First-principles data

CuCd2 (Fm-3m)
functional: r2SCAN
unit-cell parameter a: 6.213 Å
crystallographic density Dx: 7.988 g/cm³
average nearest-neighbor distance: 2.690 Å
avg. distance from Cu to its 8 NNs: 2.690 Å

HfZrPt2Se4Te4 (Cm)
functional: HSE06+D3(BJ)
calculated energy band gap: 0.00 eV

Ba₂LiMgAu₄Zn₄ (C2/m, #12)
functional: PBEsol
V/N: 21.6 Å3/atom

BaPdS₂O₆ (C2/c, #15)
functional: PBEsol
aggregate shear-wave velocity VS: 1.854 km/s
Debye characteristic temperature from elastic data: 245.3 K

NbCu (P6₃/mmc, #194)
functional: HSE06
compression modulus: 160 GPa

tetragonal scheelite BiVO₄ (I4₁/a, #88), under biaxial strain of +3% in the (110) plane, other dimensions fixed
functional: r2SCAN
average nearest-neighbor distance: 1.831 Å
longest center-to-vertex distance in the V coordination polyhedron: 1.790 Å

AgScSe₂ (I4̄2d, #122)
functional: AM05
orientationally averaged effective hole mass (harmonic average): 1.201 mₑ

SrCdZn₂Sn (Imm2, #44)
functional: PET-MAD-S 1.6 (machine-learned potential)
V/N: 23.5 Å3/atom

rhombohedral Bi₂Te₃ (R3̄m, #166)
functional: PET-OMAD-S+D3(BJ) (machine-learned potential)
V/N: 31.5 Å3/atom
lab value: volume = 33.87 Å³/atom (diffraction)

WRu₃ (Pmm2, #25)
functional: HSE06
remark: doubtful: it includes the strain energy of another functional's geometry
enthalpy of formation: -0.02 eV per atom

TiNbAs (P4/nmm, #129)
functional: AM05
remark: doubtful: it includes the strain energy of another functional's geometry
enthalpy of formation: -0.69 eV per atom

Ta₃As (Pm3̄n, #223), in the V₃As lattice
functional: BEEF-vdW
remark: without LO-TO splitting
highest-frequency Γ mode without LO–TO splitting: 350 cm^-1

ordered Mg₀.₅Zn₀.₅SnAs₂ (I4̄, #82)
functional: PBEsol+D3(BJ)
frequency of the lowest Γ-point optical mode (negative values denote imaginary frequencies): 52.29 cm^-1

SrPdO₃ (C2/m, #12)
functional: vdW-DF
remark: doubtful
electron band mass: 1.57 mₑ

Zn4CdS5 (I-4m2)
functional: PET-OMAD-S (machine-learned potential)
V/N: 20.2 Å3/atom

Ti₂Cr (Cmcm, #63), -1.2% axial strain in the [010] direction
functional: LDA
DOS within ~0.2 eV of EF: 1.389 states/eV per atom

Nb₆WAl (Pm3̄, #200)
functional: WC
DOS within ~0.2 eV of EF: 0.786 states/eV per atom

TiTa4 (R-3m)
functional: RPA@r2SCAN
enthalpy of formation: 0.04 eV per atom

W3Mn (Fm-3m)
functional: PBEsol
V/N: 14.5 Å3/atom

15R-ZnS (R3m), -4.5% uniaxial strain along [1-100]
functional: LDA
V/N: 18.7 Å3/atom
lab value: unstrained ZnS (15-layer polytype, R3m): volume = 19.85 Å³/atom (diffraction)

SrN₆ (Fddd, #70), pressurized to 2.5 GPa
functional: HSE06
calculated energy band gap: 5.02 eV

SrCuP (P6₃/mmc, #194), in the BaCuP lattice
functional: r2SCAN
DOS within ~0.2 eV of EF: 0.125 states/eV per atom

MgScNO (P4/mmm, #123), +1.2% axial strain in the [001] direction
functional: DD-RSH-CAM
calculated energy band gap: 2.33 eV

ZrTi2O (Imma)
functional: r2SCAN+D3(BJ)-ATM
remark: doubtful: the cells may differ in a second way, such as a distortion that only some of them made, so their differences needn't come from the stated change
V/N: 14.8 Å3/atom
lab value: ZrTi2O (Cmmm): volume = 15.04 Å³/atom (diffraction)